Computed values

Ba2MnMoO6 in Fm-3m, cubic, +4.5% biaxial (001) strain at constant perpendicular cell length
functional: RPBE
total magnetic moment per atom: 0.49 μB per atom

titanium nickelide in P-6m2, hexagonal, in the TiCu lattice
functional: WC
total magnetic moment per atom: 0.00 μB per atom

Fe2RhPd3Ni2 in Pmmm, orthorhombic
functional: optB88-vdW
total magnetic moment per atom: 1.15 μB per atom

chromium disulfide in Fd-3m, cubic, ferromagnetic
functional: r2SCAN
total magnetic moment per atom: 0.70 μB per atom

W2MnFe in P4/mmm, on the lattice of V2MnFe
functional: WC
total magnetic moment per atom: 0.44 μB per atom

L12 Fe3Pt
functional: revPBE
total magnetic moment per atom: 2.13 μB per atom
experimental value: saturation moment per atom = 2.2 μB (Cu3Au (L1_2) type, ordered, extrapolated to 0 K, magnetization)

Mn2FeCo3Ni6 in Pmm2, orthorhombic, +1.6% biaxial (001) strain at constant perpendicular cell length
functional: PBE
total magnetic moment per atom: 1.46 μB per atom

AlFeP2S6, isolated sheet, uniaxial strain of +2.4% parallel to the shortest primitive vector
functional: PBEsol
total magnetic moment per atom: 0.30 μB per atom

V2SbTe2 in P63/mmc, hexagonal
functional: rev-vdW-DF2
total magnetic moment per atom: 0.56 μB per atom

YMn4Ni5In2 in P4/mbm, tetragonal
functional: PBE
total magnetic moment per atom: 1.24 μB per atom

dicalcium manganate in I41/acd, tetragonal
functional: PBE+U
total magnetic moment per atom: 0.00 μB per atom

gallium iron oxide in R32, rhombohedral
functional: HSE06
remark: not the ground state
total magnetic moment per atom: 1.00 μB per atom
experimental value: FeGaO3 (orthorhombic Pc2_1n, Pna21): saturation moment per atom = 0.09 μB (ceramic, 5 K, vibrating sample magnetometry)

MnCo2TiF10 in P21/c
functional: PBE+U
total magnetic moment per atom: 0.07 μB per atom

L10 CoPt in P4/mmm, spins ferromagnetic
functional: PBE
total magnetic moment per atom: 1.10 μB per atom
experimental value: CoPt (P4/mmm): net moment = 1.2 μB/atom

AgCoGe2O6 in C2/c, monoclinic
functional: r2SCAN
total magnetic moment per atom: 0.00 μB per atom

GaVTe4 in P2/m, monoclinic, -1% uniaxial deformation along [001]
functional: PBE+D3(BJ)
total magnetic moment per atom: 0.00 μB per atom